Calculated properties

Formula & Space group & System & measured & Theory & Result \\
\hline
ZnBeS2 & P41212 & - & - & a fit to the RPA's screening (on r2SCAN's bands) & inverse screening length 1.29 Å⁻¹ \\
Ni14In7WTe14 & P63/m & - & - & HSE06 hybrid DFT & calculated bandgap energy 0.00 eV \\
LiSrBiMoO6(1 0 1) surface & P2_1, monoclinic & - & - & r2SCAN meta-GGA & E_surf 0.48 J m⁻² \\
MgZnTeSe & P3m1, trigonal & H_i & - & the study of a defect (r2SCAN, against HSE06's band edges) & mid-gap defect formation energy in the most favourable chemical-potential limit 1.71 eV \\
arsenious sulfide & I2_13, cubic & - & As2S3 (monoclinic alpha (orpiment), P21/c): band gap 2.7 eV (optical absorption) & G0W0 with spin-orbit coupling & calculated bandgap energy 3.73 eV \\
NaSr3SbO6 & C2, monoclinic & - & - & HSE06 hybrid DFT & calculated bandgap energy 3.95 eV \\
ThPtSi(1 0 5) surface & I4_1md, tetragonal & - & - & r2SCAN meta-GGA & E_surf 1.58 J m⁻² \\
YZrRe4(11-20) surface & P6_3mc, hexagonal & - & - & r2SCAN meta-GGA & work function φ 4.05 eV \\
Y3TaO7 & Cmcm, orthorhombic & - & - & r2SCAN meta-GGA & bulk elastic modulus 173 GPa \\
PdAsSe & P2_13, cubic & - & - & r2SCAN meta-GGA & shear modulus 40 GPa; tensile modulus 105 GPa \\
Ni3Pd13 & Amm2 & (100) surface & - & r2SCAN meta-GGA & E_surf 1.74 J m⁻² \\
Lu15TaW7TcO48 & P1, triclinic & - & - & r2SCAN meta-GGA & maximum atomic magnetic moment μ_max 1.68 μ_B; magnetisation μ0M 0.00 T; magnetic energy difference ΔE = E_other − EFM (lowest-energy other order) -1 meV per magnetic atom \\